First-principles data

MgSnO2 (P21/m), (010) surface, 7.0 Å film
functional: PBEsol
electron affinity (EA): 2.89 eV

ferroelectric LiTaO3 (R3c), (11-20) surface, 10.3 Å film
functional: PBEsol
electron affinity (EA): 3.42 eV

zinc-blende ZnS (F4̄3m, no. 216), (110)-oriented surface, 5.8-Å-thick slab
functional: HSE06@PBE
electron affinity (EA): 3.35 eV
observed: electron affinity 3.8 eV ((110) face, photoemission ionisation energy minus band gap)

Ge1 O4 Si1 (Cmmm, no. 65), (100)-oriented surface, 9.2-Å-thick slab
functional: PBE+D3
electron affinity (EA): 5.71 eV

MgPbS2 (Pmmn), (010) surface, 11.4 Å film
functional: PBE
electron affinity (EA): 3.07 eV

As3 In5 Sb2 (I4̄m2, no. 119), (100)-oriented surface, 8.9-Å-thick slab
functional: HSE06
electron affinity (EA): 3.77 eV

Ag2 C1 O3 (P2₁/m, no. 11), (001)-oriented surface, 14.8-Å-thick slab
functional: HSE06@PBE
electron affinity (EA): 5.27 eV

S1 Se1 Zn2 (R3m, no. 160), (112̄0)-oriented surface, 7.9-Å-thick slab
functional: HSE06
electron affinity (EA): 3.39 eV

trigonal Te (P3₁21, no. 152), (0001)-oriented surface, 6.0-Å-thick slab
functional: r2SCAN
electron affinity (EA): 4.81 eV
observed: Te (P3121): electron affinity 4.6 eV

thortveitite-type Mg₂As₂O₇ (C2/m, no. 12), (110)-oriented surface, 15.5-Å-thick slab
functional: PBE
electron affinity (EA): 4.53 eV

Pb1 S2 Sn1 (Amm2, no. 38), (010)-oriented surface, 4.1-Å-thick slab
functional: PBEsol
electron affinity (EA): 3.63 eV

Ga2TeSe (R3m), sheet, 2 layers
functional: PBE+D3(BJ)
remark: doubtful
electron affinity (EA): 3.89 eV

Bi1 Na1 S2, (112̄0) surface slab, parent-cubic {110} orientation, thickness of about 8 Å, with replacement of the outermost bismuth by antimony
functional: LAK
electron affinity (EA): 2.82 eV

Cu2 Mg1 O4 Ti1 (C2/m, no. 12), (010)-oriented surface, 4.6-Å-thick slab
functional: PBE
electron affinity (EA): 4.26 eV

Bi2 S3 (R3̄m, no. 166), two-dimensional structure, layer count 1
functional: r2SCAN+D3(BJ)
electron affinity (EA): 5.19 eV

Al1 B1 N2 (P3m1, no. 156), (112̄0)-oriented surface, 8.6-Å-thick slab
functional: PBEsol+D3(BJ)
electron affinity (EA): 2.40 eV

Al1 In2 Sb3 (P3m1, no. 156), (112̄0)-oriented surface, 9.0-Å-thick slab
functional: PBE
electron affinity (EA): 3.91 eV

wurtzite GaN (P6₃mc, no. 186), (101̄0)-oriented surface, 5.6-Å-thick slab
functional: optB88-vdW
electron affinity (EA): 4.06 eV
observed: electron affinity 4.06 eV ((10-10) face, scanning tunnelling spectroscopy in vacuum)

GeSnI4, sheet
functional: LDA
electron affinity (EA): 4.32 eV

ramsdellite MnO₂ (Pnma, no. 62), (001)-oriented surface, 4.6-Å-thick slab
functional: PW91
remark: not the ground state
electron affinity (EA): 5.76 eV
observed: MnO2 (β, P42/mnm): electron affinity 5.29 eV (pyrolytic, high vacuum after heat treatment)

ZrO2 (Pca21), (100) surface, 10.6 Å film
functional: HSE06@PBE
electron affinity (EA): 2.65 eV
observed: ZrO2 (phase not stated): electron affinity 2.4 eV

F6 Rb2 Sn1 (P3̄m1, no. 164), (101̄0)-oriented surface, 10.7-Å-thick slab
functional: HSE06
electron affinity (EA): 1.57 eV

Mg5 S3 Te2 (I4̄m2, no. 119), (100)-oriented surface, 4.3-Å-thick slab
functional: HSE06
electron affinity (EA): 2.79 eV

Al3Se2S, sheet
functional: LDA
electron affinity (EA): 4.03 eV

chalcopyrite AgGaSe₂ (I4̄2d, no. 122), (110)-oriented surface, 4.2-Å-thick slab
functional: PBEsol
electron affinity (EA): 3.79 eV

orthorhombic MgSiN₂ (Pna2₁, no. 33), (100)-oriented surface, 10.6-Å-thick slab
functional: HSE06@PBE
electron affinity (EA): 2.27 eV

O2 Si1, (101̄0) surface slab, ~7 Å thick, outermost O replaced by S
functional: revPBE
electron affinity (EA): 5.08 eV

Ge1 Sn1 Te2 (Cm, no. 8), (010)-oriented surface, 6.4-Å-thick slab
functional: HSE06@PBE
electron affinity (EA): 4.03 eV

CuPt-ordered InAlP2 (R3m), (11-20) surface, 10.1 Å film
functional: r2SCAN
electron affinity (EA): 4.27 eV

Hf1 O4 Ti1 (P4̄2₁m, no. 113), (001)-oriented surface, 12.3-Å-thick slab
functional: PBEsol
electron affinity (EA): 2.74 eV

As2 Be2 Ca1 (P3̄m1, no. 164), (112̄0)-oriented surface, 9.5-Å-thick slab
functional: LDA
electron affinity (EA): 3.26 eV

BiP (R3m), (11-20) surface, 10.2 Å film
functional: PBEsol
electron affinity (EA): 4.28 eV